Task: estimate the r2SCAN result for UW2C2 (P-3m1, No. 164) (remark: the magnetic order is undecided).
Answer: largest atomic magnetic moment 1.04 Bohr magnetons, saturation magnetic polarisation J_s 0.00 T, Fermi-level spin polarization magnitude 0.0 % and min(E_non-FM) − E_FM -1 meV per magnetic atom

Q: What does r2SCAN+U give for CoF2 (P3_221, No. 154)?
A: The largest atomic magnetic moment is 2.55 Bohr magnetons, the saturation magnetic polarisation J_s is 0.00 T and the min(E_non-FM) − E_FM is -6 meV per magnetic atom.
When CoF2 (P42/mnm) is measured, the ordered moment is 2.57 μB (for Co, at a low temperature).

Task: estimate the r2SCAN+U result for Rb4Mn3Cl12 (Im-3m, No. 229).
Answer: largest atomic magnetic moment 4.06 Bohr magnetons, saturation magnetic polarisation J_s 0.30 T, Fermi-level spin polarization magnitude 100 % and min(E_non-FM) − E_FM 11 meV per magnetic atom

Q: What does r2SCAN+rVV10 give for K2Mn3Cd5P6 (R3m) (remark: the magnetic order is undecided)?
A: The largest atomic magnetic moment is 4.10 Bohr magnetons, the saturation magnetic polarisation J_s is 0.16 T and the min(E_non-FM) − E_FM is -316.6 meV per magnetic atom.

Task: estimate the r2SCAN result for ScCrS2 (P-3m1, No. 164).
Answer: largest atomic magnetic moment 3.70 Bohr magnetons, saturation magnetic polarisation J_s 0.00 T, Fermi-level spin polarization magnitude 0.0 % and min(E_non-FM) − E_FM -69 meV per magnetic atom

Task: estimate the r2SCAN+U+rVV10 result for YMn3O6 (C2/m, No. 12).
Answer: largest atomic magnetic moment 3.30 Bohr magnetons, saturation magnetic polarisation J_s 0.00 T and min(E_non-FM) − E_FM -59 meV per magnetic atom

Q: What does r2SCAN give for Cd2Cr3RhSe8 (C2/c, No. 15)?
A: The largest atomic magnetic moment is 2.94 Bohr magnetons, the saturation magnetic polarisation J_s is 0.33 T and the min(E_non-FM) − E_FM is 11 meV per magnetic atom.

Task: estimate the r2SCAN+U result for LiFe2F6 (P1, No. 1).
Answer: largest atomic magnetic moment 4.05 Bohr magnetons, saturation magnetic polarisation J_s 0.11 T and min(E_non-FM) − E_FM -57 meV per magnetic atom